Calculated properties

LDA gives Mn3RhN [Pm-3m] (at 12 GPa) (remark: without LO-TO splitting) a highest zone-center phonon of 669 cm⁻¹. r2SCAN gives MgNbC2 [P4/mmm] (remark: without LO-TO splitting) a highest zone-center phonon of 596 cm⁻¹. PBE+D3(BJ) predicts that phosphorus [Cmce] (external pressure of 1 GPa) (remark: without LO-TO splitting) has a highest zone-center phonon of 459 cm⁻¹. Measurements on P (orthorhombic A17 black phosphorus, Cmce) at ambient pressure find a highest zone-centre phonon of 467 cm⁻¹ (Raman). PBE gives SnPbS₂ [P4/mmm] (+4.5% [110]/[001] shear strain) (remark: without LO-TO splitting) a highest zone-center phonon of 135 cm⁻¹. LAK predicts that calcium sulphide [Fm-3m] (in the SrS lattice) (remark: without LO-TO splitting) has a highest zone-center phonon of 148 cm⁻¹. GFN1-xTB (tight binding) gives W3NbS6Se2 [P3m1] (remark: without LO-TO splitting) a highest zone-center phonon of 441 cm⁻¹. PET-OMat-S (machine-learned potential) predicts that InTiAs2 [P3m1] (remark: without LO-TO splitting) has a highest zone-center phonon of 271 cm⁻¹. SevenNet-l3i5 (machine-learned potential) gives NbMoN₂ [P3m1] (remark: without LO-TO splitting) a highest zone-center phonon of 730 cm⁻¹. MACE-MPA-0 (machine-learned potential) gives Cs₂Sr₈Si₃S₅ [Fmm2] (remark: without LO-TO splitting) a highest zone-center phonon of 366 cm⁻¹. PBE gives LiNiO₆Br [P312] (remark: without LO-TO splitting) a highest zone-center phonon of 643 cm⁻¹. MACE-MPA-0 (machine-learned potential) gives BiRuO₃ [R3c] (remark: without LO-TO splitting) a highest zone-center phonon of 466 cm⁻¹. PBEsol gives Zr₂SnSiO₈ [Pmmm] (in the Ge₂SnSiO₈ lattice) (remark: without LO-TO splitting) a highest zone-center phonon of 1049 cm⁻¹.